## Dy1 Pt1 Sb1 in I-4m2, under 6 GPa pressure
r2SCAN results
cell volume per atom: 23 Å^3/atom

## Cr5 Ta3 in Cmmm
PBEsol results
cell volume per atom: 14 Å^3/atom

## Mn4 N1 in Pm-3m
HSE06 results
remark: doubtful
cell volume per atom: 14 Å^3/atom
expt.: volume = 11.57 Å³/atom (diffraction)

## HfSnS2Te2 in Imma, +1.2% biaxial strain in the (001) plane
rev-vdW-DF2 results
cell volume per atom: 28 Å^3/atom

## Cd1 Se1 Te4 Zn4 in Imm2
r²SCANh results
cell volume per atom: 28 Å^3/atom

## Co4 Pd1 Pt3 in P4mm
EAM (force field) results
cell volume per atom: 13 Å^3/atom

## D022 NbAl3 in I4/mmm
PBEsol results
cell volume per atom: 16 Å^3/atom

## MgZnPbSnTe4 in P2/m
MACE-MPA-0 (machine-learned potential) results
cell volume per atom: 30 Å^3/atom

## Si1 Ti1 V1 in P4/nmm
r2SCAN results
cell volume per atom: 14 Å^3/atom

## Al3 Ga2 N4 P2 Sc1 in Cm, biaxial ε∥ = +2%, (001) plane
r2SCAN results
cell volume per atom: 15 Å^3/atom

## Ag1 Ga1 Se1 Te1 in R3m
rVV10 results
cell volume per atom: 28 Å^3/atom

## Ir1 Si1 Zr1 in P-62m
PBEsol results
cell volume per atom: 16 Å^3/atom

## KAuTeSe2 in C2/c
PBEsol results
cell volume per atom: 29 Å^3/atom

## Mn1 Ru1 Ta2 in P4/mmm
SOGGA results
cell volume per atom: 15 Å^3/atom

## In1 Nb1 Ru1 Sc1 in P4mm, +0.8% [100] uniaxial strain
PBEsol results
cell volume per atom: 18 Å^3/atom

## Au1 F6 Ga1 Na2 in C2/m, biaxial ε∥ = -1%, (100) plane
PET-OMAD-S (machine-learned potential) results
cell volume per atom: 14 Å^3/atom

## Ag1 Al2 Te4 in P-42m
PBEsol results
cell volume per atom: 31 Å^3/atom

## O1 Sr1 in P6_3/mmc
MS0 results
cell volume per atom: 17 Å^3/atom
expt.: O1 Sr1 (Fm-3m): volume = 17.18 Å³/atom (diffraction)

## Ti3ZrS3Se5 in Cm, at 4 GPa
r²SCAN+D3(BJ) results
cell volume per atom: 20 Å^3/atom

## H2 K1 O6 Rb1 S2 in P1, -3% [001] uniaxial strain
PET-OMAD-S (machine-learned potential) results
cell volume per atom: 14 Å^3/atom

## Co3NiIn12 in Amm2, at 3 GPa
PET-OMAD-S (machine-learned potential) results
cell volume per atom: 19 Å^3/atom

## Fe1 In1 La3 in Pm-3m
PET-OMat-S (machine-learned potential) results
cell volume per atom: 30 Å^3/atom

## Hg4SSe2Te in R3m, -1.5% biaxial strain in the (10-10) plane
SevenNet-0 (machine-learned potential) results
cell volume per atom: 31 Å^3/atom

## Ge1 Se1 Te1 in I2_12_12_1
r2SCAN results
cell volume per atom: 32 Å^3/atom